Calculated properties

| Crystal | Symmetry | Case | Functional | Result | lab value |
|---|---|---|---|---|---|
| InGaN2 | I-42d | - | MS1 | theoretical smallest direct gap 0.527 eV | In0.5Ga0.5N (alloy, wurtzite, P63mc): band gap 1.75 eV (film, 295 K, optical absorption) |
| C40 CrSi2 | P6222 | -3.6% [0001] uniaxial strain | HSE06 | theoretical smallest direct gap 1.385 eV | unstrained CrSi2 (P6222): smallest direct gap 0.67 eV (optical absorption) |
| HBr phase III | Cmc21 | at p = 1.5 GPa | GW (G0W0 from PBE) | theoretical smallest direct gap 7.052 eV | - |
| ordered In0.75Al0.25As | R3m | using the In3AlP4 cell parameters | HSE06 | theoretical smallest direct gap 1.411 eV | - |
| CdAsP | C2 | - | HSE06 | theoretical smallest direct gap 1.767 eV | - |
| InAlB2N4 | Pm | on the lattice of GaAlB2N4 | evGW@r2SCAN | theoretical smallest direct gap 4.542 eV | - |
| ordered Mg0.75Cd0.25O | P3m1 | - | HSE06 | theoretical smallest direct gap 2.608 eV | - |
| LiVCoAl | F-43m | -2.4% (001) biaxial strain | TASK | theoretical smallest direct gap 1.119 eV | - |
| BaMgS2 | Cmcm | - | mBJ | theoretical smallest direct gap 3.508 eV | - |
| rock-salt ZnO | - | +1% strain along the [001] axis, no transverse cell relaxation | PBEsol | theoretical smallest direct gap 2.100 eV | unstrained ZnO (adamantine, P63mc): band gap 3.3 eV (300 K) |
| MgHgC4N4S4 | I-4 | - | GW (G0W0 from HSE06) | theoretical smallest direct gap 5.285 eV | - |
| ZnSnSe3 | R-3 | - | PBEsol | theoretical smallest direct gap 0.444 eV | - |
| BeS | F-43m | using the BeSe cell parameters | HSE06 | theoretical smallest direct gap 5.530 eV | - |
| ordered CaAs0.25P2.75 | P1 | -1% (100) biaxial strain | HSE06 | theoretical smallest direct gap 1.993 eV | - |
| Ag2TeI6 | R-3 | - | TM | theoretical smallest direct gap 1.434 eV | - |
| YNbO4 | Cmmm | - | HSE06 | theoretical smallest direct gap 4.056 eV | YNbO4 (monoclinic fergusonite, C2/c): band gap 4.56 eV (powder, 300 K, diffuse reflectance) |
| Ca2SeH2 | P-3m1 | - | BEEF-vdW | theoretical smallest direct gap 2.809 eV | - |
| rhombohedral BN | - | +2% strain along the [11-20] axis, no transverse cell relaxation | LDA | theoretical smallest direct gap 4.489 eV | BN (hexagonal (h-BN), P63/mmc): smallest direct gap 6.4 eV (film, 300 K, photocurrent spectroscopy) |
| Cs2LiOCl | P4/mmm | - | HSE06 | theoretical smallest direct gap 3.473 eV | - |
| In2O3 | R3m | - | PBEsol | theoretical smallest direct gap 0.993 eV | In2O3 (cubic bixbyite, Ia-3): band gap 2.9 eV |
| Sc2O3 | R-3 | - | LDA | theoretical smallest direct gap 4.018 eV | Sc2O3 (cubic, Ia-3): band gap 6.0 eV |
| ZnN6 | C2 | +3% uniaxial strain along [100] | r²SCAN | theoretical smallest direct gap 3.902 eV | - |
| AgBiF4 | P4/mmm | - | DD-RSH-CAM | theoretical smallest direct gap 6.174 eV | - |
| ordered Rb0.5Li2.5H2At | C222 | - | HSE06 | theoretical smallest direct gap 4.300 eV; hole effective mass (harmonic mean over directions) 1.178 m_e | - |
| ordered K0.5Na0.5AuS | Amm2 | - | QSGW | theoretical smallest direct gap 4.044 eV | - |
| Sn2HfSiO6 | R3 | (0001) plane strained biaxially by -3%, remaining dimensions unchanged | GW (G0W0 from HSE06) | theoretical smallest direct gap 4.702 eV | - |
| Sr2HgO3 | I4/mmm | - | PBEsol+U | theoretical smallest direct gap 1.163 eV | - |
| ZnSnF6 | R-3 | - | DD-RSH-CAM | theoretical smallest direct gap 10.76 eV | - |
| PdGeS4 | P2/m | at p = 2 GPa | HSE06 | theoretical smallest direct gap 1.429 eV | - |
| CsSiS3 | P-1 | -0.75% uniaxial strain along [100] | PBEsol | theoretical smallest direct gap 2.378 eV | - |
| Pb4CdS4Se | R3m | - | r2SCAN+rVV10 | theoretical smallest direct gap 0.754 eV | - |
| cubic CdSe | F-43m | -1.5% [111] uniaxial strain | rMGGAC | theoretical smallest direct gap 1.786 eV | unstrained CdSe (sphalerite, F-43m): band gap 1.7 eV (300 K, direct) |